Computed values

According to r²SCAN+D3(BJ)-ATM, a sheet of Hf2TiSe6 has an ionization potential of 5.70 eV.

At the r2SCAN meta-GGA level, the (010) surface of CuZn3Ga (Cmcm) (5.7 Å film) shows a mean nearest-neighbor separation of 2.507 Å, an extent of the slab's atomic coordinates along the surface normal of 4.055 Å and a shortest nearest-neighbor distance of 2.460 Å.

At the HISS level, the (001) surface plane of monoclinic potassium tantalate (KTaO₃) (C2/c) (10.5 Å thick film) shows an electron affinity χ of 1.76 eV.

According to PBEsol0, cubic lithium oxide (Li₂O) (Fm3̄m) has a calculated widest DOS gap near the Fermi level EF of 7.264 eV and a calculated energy separation between the highest filled and lowest empty states of 7.264 eV. When it is measured, the band gap is 8.0 eV (single crystal).

According to r²SCAN+rVV10, the (010) surface plane of orthorhombic FeCo₅Al₆ (Cmmm) (6.0 Å thick film) has a surface energy per unit area of 2.64 J/m².

According to DFT (PBEsol), the (100) surface plane of monoclinic Sc₅SeS₅ (C2/m) (10.9 Å thick film) has a calculated band gap of 0.00 eV.

According to HSE06 hybrid DFT, the (110) surface plane of monoclinic strontium pyrovanadate (Sr₂V₂O₇) (C2/m) (17.6 Å thick film) has an electron affinity χ of 2.28 eV.

At the BEEF-vdW level, rhombohedral Mn₂FeMoO₆ (R3) (remark: doubtful) shows a near-Fermi-level density of states (DOS, window half-width ≈ 0.4 eV) of 0.604 states/eV per atom, a spin polarization near EF of -45.25 % and a maximum spin magnetic moment on a single atom of 3.817 Bohr magnetons. Measurements on it find an ordered moment of 3.8 μB (for Mn, 10 K, powder neutron diffraction).

At the r²SCAN+SOC level, rhombohedral Y₅N (R3̄m) shows a near-Fermi-level density of states (DOS, window half-width ≈ 0.2 eV) of 1.000 states/eV per atom.

According to rev-vdW-DF2, a neutral Al vacancy (next to 5 Ag, 3 Al and 4 Cu) in Ag2CuAl4 (Imm2) (35-atom cell, from the pure elements) (remark: doubtful: it includes the strain energy of another functional's geometry) has a formation enthalpy of 0.69 eV.

According to r2SCAN meta-GGA, a neutral missing Ti atom in orthorhombic TiSn₂ (Fddd) (Ti-rich limit, 36-atom supercell) has a formation enthalpy of 1.79 eV.

According to SCAN+rVV10, the (100) surface of InAlS2 (I4/mcm) (3.9 Å film) has an ionization potential of 5.77 eV.